Simulation summary

When the (110) anatase-type ZrO2 surface (film 5.7 angstroms in thickness) is calculated with DFT-PBE, the ionization potential is 6.78 eV. We ran DFT-PBEsol on the (100) surface of neighborite (NaMgF3) (film 5.5 angstroms in thickness) and found that its ionization potential is 7.80 eV. When a 2D slab of Sb2S3 (R-3m, rhombohedral) (N = 2 layers) is calculated with r²SCAN+D4, the ionization potential is 5.82 eV. When the (0001) surface of Li2MnO2 (P-3m1) (15.7 Å film) is calculated with PW91, the ionization potential is 1.66 eV. We ran DFT-PBE on a sheet of Janus PtSSe (P3m1) (2 layers) (remark: doubtful) and found that its ionization potential is 4.62 eV. When the (0001) surface of alpha-quartz SiO2 (P3121) (12.7 Å film) is calculated with DFT-PBE, the ionization potential is 8.37 eV. In experiments on SiO2 (amorphous), the ionisation energy is 9.4 eV. We ran DFT-PBE on a 2D slab of 2H-WSSe (number of layers: 1) (remark: doubtful) and found that its ionization potential is 5.64 eV. We ran RPBE on the (111) surface of cubic diamond (C) (8.2 Å thick hydrogen-passivated film) and found that its ionization potential is 3.58 eV. We ran HSEsol on a 2D slab of BP (P6_3/mmc, hexagonal) (number of layers: 1) and found that its ionization potential is 5.44 eV. We ran DFT-PBEsol on the (010) TaVO5 surface (P2_1/m, monoclinic) (film 7.4 angstroms in thickness) and found that its ionization potential is 6.66 eV. When a sheet of β-MgCl2 (P-3m1) (2 layers) is calculated with rVV10, the ionization potential is 8.24 eV. When a 2D slab of Hf2SnO6 is calculated with HSE06@PBE, the ionization potential is 9.30 eV. We ran r²SCAN+D4 on the (110) rutile MgF2 surface (film 13.1 angstroms in thickness) and found that its ionization potential is 9.37 eV. When the (110) chalcopyrite CuInSe2 surface (film 4.2 angstroms in thickness) is calculated with DFT-PBE, the ionization potential is 5.26 eV. Experimentally, CuInSe2 (I-42d) has an ionisation energy of 5.65 eV (single crystal, (011) face, photoelectron spectroscopy). We ran PBE0@PBE on a 2D slab of Bi2Te2Se (R-3m, rhombohedral) (number of layers: 1) and found that its ionization potential is 6.00 eV. We ran DFT (LDA) on the (11-20) InN surface (film 7.0 angstroms in thickness) and found that its ionization potential is 5.61 eV. We ran HSE06@PBE on a (11-20) film of CsBiF6 (about 8 Å thick, with H for the outermost F) and found that its ionization potential is 9.58 eV. We ran DFT-PBE on the (110) TiSnSe4 surface (Imma, orthorhombic) (film 10.6 angstroms in thickness) and found that its ionization potential is 5.82 eV. We ran rVV10 on a sheet of GeSb2Te4 (R3m) (1 layer) (remark: doubtful) and found that its ionization potential is 4.68 eV. We ran optB86b-vdW on the (110) InP surface (film 12.5 angstroms in thickness) and found that its ionization potential is 5.30 eV. In the lab, it shows an ionisation energy of 5.69 eV ((110) face, photothreshold). We ran HSE06@PBE on the (11-20) BaAg2S2 surface (P-3m1, trigonal) (film 4.4 angstroms in thickness) and found that its ionization potential is 4.71 eV. When the (11-20) surface of wurtzite CdSe (P63mc) (4.3 Å film) is calculated with HSE06@PBE, the ionization potential is 6.46 eV. Experimentally, CdSe (P63mc) has an ionisation energy of 6.65 eV. When a 2D slab of SnSeO4 is calculated with optB88-vdW, the ionization potential is 8.15 eV. When the (101) β-BaZn2As2 surface (I4/mmm, tetragonal) (film 11.7 angstroms in thickness) is calculated with DFT-PBEsol, the ionization potential is 4.45 eV. When the (11-20) BaAgBi surface (P6_3/mmc, hexagonal) (film 7.4 angstroms in thickness) is calculated with DFT-r2SCAN, the ionization potential is 3.66 eV. When the (010) MgCd2SeTe2 surface (Cm, monoclinic) (film 6.7 angstroms in thickness) is calculated with DFT-PBE, the ionization potential is 5.55 eV. We ran DFT-PBEsol on the (001) SC16 AlAs surface (film 13.9 angstroms in thickness) and found that its ionization potential is 5.29 eV. Experiment gives AlAs (F-43m) an ionisation energy of 6 eV. When a sheet of Sb2SeTe2 (R3m) (1 layer) is calculated with optB88-vdW (remark: doubtful), the ionization potential is 5.19 eV. When the (001) B1 PbSe surface (film 9.2 angstroms in thickness) is calculated with SCAN, the ionization potential is 4.54 eV. We ran WC on the (11-20) wurtzite GaP surface (P6_3mc, hexagonal) (film 3.8 angstroms in thickness) and found that its ionization potential is 5.83 eV. Measurements on GaP (F-43m) find an ionisation energy of 6.01 eV. We ran PBE0@PBE on a (101)-oriented slab of GeO2 (approx. thickness 7 Å, S instead of the outermost O) and found that its ionization potential is 7.17 eV. When the (11-20) Al2PSb surface (R3m, rhombohedral) (film 4.1 angstroms in thickness) is calculated with DFT-PBEsol, the ionization potential is 5.57 eV.